{"formula": "NO₃Cl", "sg": "P2₁", "xc": "r2SCAN+rVV10", "calculated least direct gap [eV]": 3.58}
{"formula": "Na₂SnO₃", "sg": "C2/m", "lab value": "Na2SnO3 (C2/c): band gap = 4.2 eV (powder, diffuse reflectance at room temperature)", "xc": "HSE06", "calculated least direct gap [eV]": 4.57}
{"formula": "AgHg₂Te₂I", "sg": "Imm2", "xc": "HSE06+D3", "calculated least direct gap [eV]": 0.91, "density [g/cm³]": 7.34, "energy above competing phases [meV/atom]": 26}
{"formula": "CaVO₂F₃", "sg": "Cc", "xc": "HSE06", "calculated least direct gap [eV]": 5.02}